First-principles data

Crystal, Space group, Case, Theory, Remark, Result, lab value
KUCuS3, "Cmcm, no. 63", -, LDA, -, atomic volume 21.6 Å³ per atom, "volume 23.66 Å³/atom (293 K, diffraction)"
TaOBr2I, "C2/m, no. 12", -, rev-vdW-DF2, doubtful, electron band mass 2.57 m_0, -
Ni2CuIn2, "P3m1, no. 156", -, PBEsol, -, elastic tensor component C33 241.3 GPa; elastic tensor component C44 27.44 GPa; νH 0.357; longitudinal acoustic velocity (polycrystalline average) 4.466 km s⁻¹; transverse elastic wave velocity in the polycrystal 2.103 km s⁻¹; Debye characteristic temperature from elastic data 282.1 K, -
CsMg4PAs2, "P4/mmm, no. 123", -, PBEsol, -, orientationally averaged effective hole mass (harmonic average) 1.040 m_0; GH 20.72 GPa; VRH-averaged elastic modulus E 50.40 GPa; elastic tensor component C11 83.04 GPa; elastic tensor component C12 15.41 GPa, -
UCu2P2, "P-3m1, no. 164", "+2.25% biaxial strain in (10-10), no Poisson relaxation", PBEsol, doubtful, DOS near EF (about ±0.2 eV) 0.871 states/eV per atom; largest local spin magnetic moment μ_spin 1.767 Bohr magnetons; strain energy 15.56 meV/atom, unstrained UCu2P2 (P-3m1): ordered moment 2 μB (for U)
K2NiCoH6, "P-3m1, no. 164", -, r2SCAN, -, DOS near EF (about ±0.2 eV) 0.259 states/eV per atom; spin polarization ratio near the Fermi energy -100 %; GH 18.62 GPa; VRH-averaged elastic modulus E 47.24 GPa; elastic tensor component C11 49.99 GPa; elastic tensor component C12 17.54 GPa, -
PtNiGeSi, "Pm, no. 6", -, r2SCAN, -, average distance from the Ni site to its 10 nearest neighbors 2.573 Å, -
TaNi5, "P4/mmm, no. 123", -, PBEsol+SOC, -, DOS near EF (about ±0.2 eV) 0.969 states/eV per atom; largest local spin magnetic moment μ_spin 0.440 Bohr magnetons; maximum absolute local orbital moment 0.035 Bohr magnetons, -
PuIr3B2, "P6/mmm, no. 191", "biaxial ε∥ = +2.4%, (0001) plane", HSE12s, -, atomic volume 13.8 Å³ per atom, -
Heusler ZrCo2Sn, Fm-3m, -, PBEsol, -, a-axis lattice constant 6.202 Å; ρ 9.127 g/cm3; ⟨dNN⟩ 2.686 Å, "a = 6.249 Å, density 8.99 g/cm³ (AlCu2Mn type, X-ray density)"
Ti2Fe2RhPtAl2, "P-4m2, no. 115", -, v2-sregTM, doubtful, magnetic moment per atom 0.12 μB/atom, -
HfCo5, "Cmmm, no. 65", -, PET-OMat-S (machine-learned potential), -, heat of formation -0.12 eV per atom, -
Fe3Cu4, "R3, no. 146", "biaxial ε∥ = +4.5%, (10-10) plane", PBEsol+DMFT, -, highest long-lived on-site d-electron moment in the paramagnetic (PM) phase 2.202 Bohr magnetons; maximum equal-time d-shell moment 2.551 Bohr magnetons, -
WMn2In, "P4/mmm, no. 123", -, MACE-MPA-0 (machine-learned potential), -, atomic volume 15.4 Å³ per atom, -
NaAuS, "P63/mmc, no. 194", -, LDA, -, heat of formation -0.59 eV per atom, -
UPd4Sn, F-43m, -, MACE-MPA-0 (machine-learned potential), -, lowest zone-center optical phonon frequency (negative if imaginary) -68.34 1/cm, -